Calculated properties

r2SCAN gives In3AlP3N in Pmm2, no. 25 a mass per unit volume of 4.713 g/cm³, an average nearest-neighbor distance of 2.300 angstrom, a unit-cell parameter a of 3.836 angstrom, a lattice parameter b of 8.046 angstrom, a c-axis lattice parameter of 5.461 angstrom and an avg. NN distance at the N site (4 neighbors) of 2.167 angstrom.
HSE06 gives ScAuCo4 in F-43m, no. 216 a density of electronic states g(E) within roughly 0.2 eV on either side of the Fermi level of 0.369 states/eV per atom, a spin polarisation in the vicinity of the Fermi level of -41.54 % and a maximum site-projected spin moment of 1.955 Bohr magnetons.
GAM predicts that SrPdAs in P63/mmc has an atomic volume of 25.3 Å³/atom.
GW (G0W0@r2SCAN) predicts that MgCd2SeTe2 in Cm, no. 8 (at 8 GPa) has a computed direct gap Eg,dir of 2.665 eV.
In experiments on unstrained NbN (P-6m2), the volume is 10.44 Å³/atom (diffraction). PBEsol gives WC-type NbN (-2% uniaxial strain along [11-20]) an atomic volume of 10.5 Å³/atom.
PBEsol predicts that α-ThSi2-type LaGe2 in I41/amd has a density of electronic states g(E) within roughly 0.2 eV on either side of the Fermi level of 0.391 states/eV per atom.
BLYP gives CdPtSn2O6 in Cmmm, no. 65 (+1.5% uniaxial strain along [001], other dimensions held) a density of electronic states g(E) within roughly 0.2 eV on either side of the Fermi level of 0.111 states/eV per atom, an energy relative to the unstrained structure of 1.952 meV/atom and a uniaxial stress (tension positive) of 3.008 GPa.
PBEsol gives Ba2AsP7 in P1 a formation energy per atom of -0.43 eV per atom.